{"compound": "Ca5OSe4", "space_group": "I-4m2, No. 119", "method": "DFT (LDA)", "calculated band gap [eV]": 2.7}
{"compound": "Al4NSb3", "space_group": "I-42m, No. 121", "method": "DFT (LDA)", "remark": "without LO-TO splitting", "highest zone-center phonon [cm⁻¹]": 578}
{"compound": "Al4N3P", "space_group": "Pm, No. 6", "method": "DFT-r2SCAN", "calculated band gap [eV]": 1.0}
{"compound": "LiAlSe2", "space_group": "I-42d", "experimental value": "LiAlSe2 (Pna21): band gap = 3.6 eV (powder, optical band gap)", "method": "DFT-HSE06", "calculated smallest direct gap [eV]": 3.966}
{"compound": "BaBi2Se4", "space_group": "R-3m, No. 166", "method": "r2SCAN+rVV10", "calculated band gap [eV]": 0.8}
{"compound": "Ge2SiSn", "space_group": "R3m, No. 160", "method": "DFT-r2SCAN", "lattice constant a [Å]": 4.123, "lattice constant c [Å]": 20.29, "density [g/cm³]": 4.872, "mean distance to the nearest neighbour [Å]": 2.461, "shortest distance from Sn to its first shell of neighbours [Å]": 2.577, "longest distance from Sn to its first shell of neighbours [Å]": 2.653}
{"compound": "Nb3W", "space_group": "Fm-3m, No. 225", "method": "DFT-HSE06", "density of states within about 0.2 eV of the Fermi level [states/eV per atom]": 0.925, "mean Fermi velocity [10⁵ m/s]": 6.844}
{"compound": "PtTe2", "space_group": "Fd-3m", "method": "DFT-PBEsol", "bulk modulus [GPa]": 32}
{"compound": "AgBr4InRb2", "space_group": "P2/m, No. 10", "method": "DFT-r2SCAN", "hole mass (harmonic mean over directions) [m_e]": 1.491}
{"compound": "ZnO2", "space_group": "Pa-3", "system": "+1% biaxial strain in the (110) plane", "experimental value": "ZnO2 (Pa-3): band gap = 4.5 eV (nanostructure, optical measurement)", "method": "DD-r2SCANH", "remark": "doubtful: the k-points may have missed a band edge, or a crossing of bands", "calculated band gap [eV]": 5.7}
{"compound": "AlFrTe2", "space_group": "P63/mmc, No. 194", "method": "DFT-r2SCAN", "calculated smallest direct gap [eV]": 1.343}
{"compound": "PbCd2ZnSe4", "space_group": "Pm", "method": "PET-MAD-S 1.6 (machine-learned potential)", "lowest optical phonon at the zone centre (negative if imaginary) [cm⁻¹]": 25.81}
{"compound": "MgSe2Zn", "space_group": "P-4m2, No. 115", "system": "+2.25% shear strain between [100] and [001]", "method": "DFT-PBEsol", "remark": "without LO-TO splitting", "highest zone-center phonon [cm⁻¹]": 303}
{"compound": "BaIr", "space_group": "P63/mmc, No. 194", "method": "DFT-r2SCAN", "lattice constant a [Å]": 5.369, "lattice constant c [Å]": 4.853, "density [g/cm³]": 9.031, "mean distance to the nearest neighbour [Å]": 2.878}
{"compound": "AgSnZnZr", "space_group": "Pmmm, No. 47", "method": "PET-MAD-S 1.6 (machine-learned potential)", "shear modulus (Hill average) [GPa]": 43.98, "Young's modulus (Hill average) [GPa]": 114.8, "Poisson's ratio (Hill average)": 0.305, "longitudinal speed of sound in a polycrystal [km/s]": 4.307, "transverse speed of sound in a polycrystal [km/s]": 2.282, "elastic Debye temperature [K]": 285.4}
{"compound": "IrLa2Rh", "space_group": "Fm-3m, No. 225", "method": "rMS-RPBEl", "formation energy [eV per atom]": -0.5}
{"compound": "O6Se2Sn", "space_group": "P21/c, No. 14", "method": "DFT-r2SCAN", "volume [Å³ per atom]": 15}
{"compound": "CGe2Si7", "space_group": "R3m, No. 160", "method": "PET-OMat-S (machine-learned potential)", "shear modulus (Hill average) [GPa]": 54.65, "Young's modulus (Hill average) [GPa]": 135.4, "elastic constant C11 [GPa]": 153.1, "elastic constant C12 [GPa]": 51.14, "elastic constant C13 [GPa]": 43.22, "elastic constant C33 [GPa]": 200.5}
{"compound": "AgBaS2ScSe", "space_group": "Cmcm, No. 63", "system": "at 2 GPa", "method": "DFT-r2SCAN", "lowest optical phonon at the zone centre (negative if imaginary) [cm⁻¹]": 46.28, "mean electronic relative permittivity": 6.957, "long-wavelength refractive index (mean over directions)": 2.638}
{"compound": "Cd5Se4Te", "space_group": "C2/m, No. 12", "method": "PET-OMAD-S (machine-learned potential)", "remark": "without LO-TO splitting", "highest zone-center phonon [cm⁻¹]": 156}
{"compound": "MgScZnGa", "space_group": "Pmmm", "method": "DFT-r2SCAN", "formation energy [eV per atom]": -0.4}
{"compound": "Cd2Al2Se3Te2", "space_group": "P-3m1", "method": "PET-OMAD-S+D3(BJ) (machine-learned potential)", "elastic constant C44 [GPa]": 14.68, "Poisson's ratio (Hill average)": 0.315}
{"compound": "Cd2Pb4Se5Te", "space_group": "P-3m1, No. 164", "method": "PET-MAD-S 1.6 (machine-learned potential)", "formation energy [eV per atom]": -0.6}
{"compound": "Al7NP6", "space_group": "I-4m2", "method": "DFT-r2SCAN", "lowest optical phonon at the zone centre (negative if imaginary) [cm⁻¹]": 84.42}